Simulation summary

Crystal; Symmetry; Case; measured; Method; Remark; Result
rhombohedral Au5Sn; No. 155; -; band gap = 0 eV (a metal, no gap); PW91; -; calculated Eg 0.00 eV
zinc-blende ZnSe; -; ε_biax = +0.75% in the (001) plane; unstrained ZnSe (F-43m): volume = 22.76 Å³/atom (diffraction); PET-MAD-S 1.6 (machine-learned potential); -; atomic volume 22.9 Å^3/atom
tetragonal IrCuAl2; No. 123; -; -; r2SCAN; -; E_form -0.64 eV/atom
YP; Fm-3m; on the lattice of LaP; -; PBEsol; -; density of states within about 0.2 eV of the Fermi energy 0.090 states/eV per atom
L12 PtCu3; -; (111) biaxial strain, ε∥ = +1.5%, ε⊥ = 0; unstrained PtCu3 (Pm-3m): resistivity = 2.7 μΩ cm (298 K, ordered, phonon part only); PBEsol; doubtful; electrical resistivity at 300 K 3.6 μΩ cm
rhombohedral Sb4C3; No. 166; -; -; PBEsol; -; "density of states within about 0.2 eV of the Fermi energy 0.247 states/eV per atom; Hill shear modulus 39.28 GPa; Hill-averaged Young's modulus 97.18 GPa; elastic modulus C11 173.7 GPa; elastic modulus C12 52.06 GPa; elastic modulus C13 19.94 GPa"
calcite-type AlBO3; -; -; -; PBEsol; without LO-TO splitting; highest phonon wavenumber at q = 0 (without LO–TO splitting) 1246 cm⁻¹
antifluorite Li2Se; No. 225; uniaxial ε_[001] = +1.6%, ε⊥ = 0; -; PBEsol; -; "mean NN distance 2.589 Å; shortest Se nearest-neighbour distance 2.589 Å; distance from Se to its farthest first-shell neighbor 2.589 Å"
antifluorite Li2Te; -; uniaxial [111] strain of +1.2%; -; GW (G₀W₀@PBE); -; calculated Eg 3.61 eV
cubic Cs2TeI6; No. 225; pressure: 1 GPa; -; PBEsol; -; frequency of the lowest Γ-point optical mode (negative values denote imaginary frequencies) 14.71 cm⁻¹
CaPbSe2; P4/mmm; -; -; PBE; -; atomic volume 28.4 Å^3/atom
tetragonal Zr2TaWN2; No. 99; -; -; r2SCAN+SOC; -; density of states within about 0.2 eV of the Fermi energy 0.791 states/eV per atom
tetragonal TiRhCoAl; No. 99; -; -; r2SCAN; -; "in-plane ρλ product 10.97 10⁻¹⁶ Ω m²; ρλ product along [001] 43.21 10⁻¹⁶ Ω m²"
B1 CaSe; -; -; -; optB88-vdW; -; electron band mass 0.39 m₀
trigonal CdAs2O6; No. 162; pressure: 1.5 GPa; -; PBEsol; without LO-TO splitting; highest phonon wavenumber at q = 0 (without LO–TO splitting) 727 cm⁻¹
trigonal BaMg2Sb2; No. 164; pressure: 1.5 GPa; -; PBEsol; -; electron band mass 0.31 m₀